Simulation summary

## Re3B (Cmcm)
rVV10 results
formation energy from the elements: -0.17 eV per atom

## hexagonal PtPb
HSE06+D3 results
lattice parameter a: 4.212 Å
cell length c: 5.446 Å
expt.: a = 4.25, c = 5.46 Å (NiAs type (B8))

## zincblende HgSe (No. 216)
MACE-MPA-0 (a learned potential that was trained on PBE), at its own relaxed structure and not DFT's results
formation energy from the elements: -0.22 eV per atom
expt.: formation enthalpy -60 kJ/mol (α, 298.15 K, third-law evaluation, gas flow vapour pressure)

## B1 CaSe
revPBE results
volume: 27.3 Å³ per atom

## CeB6 (No. 221)
DFT-r2SCAN results
cohesive energy: 6.46 eV per atom

## kagome CsTi3Bi5
AM05 results
elastic constant C33: 14.7 GPa
elastic constant C44: 7.6 GPa
elastic constant C66: 25.1 GPa

## hexagonal Mn5Si3 (No. 193)
DFT (LDA) results
lattice parameter a: 6.605 Å
cell length c: 4.490 Å
expt.: a = 6.898, c = 4.802 Å (hexagonal D8_8)

## LiAlSi2O6 (C2/c)
vdW-DF-cx results
modulus of elasticity in shear (isotropic): 80.5 GPa
orientation-averaged Young's modulus: 202 GPa
isotropic transverse contraction ratio: 0.258
elastic constant C11: 216 GPa
elastic constant C12: 92.0 GPa
elastic constant C13: 98.3 GPa
expt.: shear modulus 72 GPa (spodumene, single crystal, 298 K, isotropic aggregate value), Poisson's ratio 0.26 (spodumene, isotropic Voigt-Reuss-Hill average from single-crystal elastic constants); LiAlSi2O6 (keatite type, P41212): Young's modulus 118 GPa (ceramic)

## zincblende AlP
PBE0 results
long-wavelength transverse optical (TO) phonon frequency: 444 cm^-1
expt.: zone-centre TO phonon 54.5 meV (zincblende)

## wurtzite-stannite Cu2CdGeS4
vdW-DF-cx results
volume: 19.6 Å³ per atom
expt.: volume 19.85 Å³/atom (diffraction)

## NaSi3BO8 (P-1)
revTPSS results
lattice parameter a: 6.865 Å
b-axis length: 7.252 Å
cell length c: 7.504 Å
unit cell angle ∠(b, c): 114.88 °
β: 100.87 °
γ: 106.97 °
expt.: a = 7.839, b = 12.373, c = 6.807 Å (triclinic feldspar, B ordered in T1o, single crystal, 300 K, C-1 setting, single-crystal X-ray diffraction, on the paper's own axes)

## Co2B (I4/mcm)
DFT (LDA) results
site-resolved spin magnetic moment of Co: 0.78 Bohr magnetons
expt.: ordered moment 0.81 μB (single crystal, for Co, magnetometry)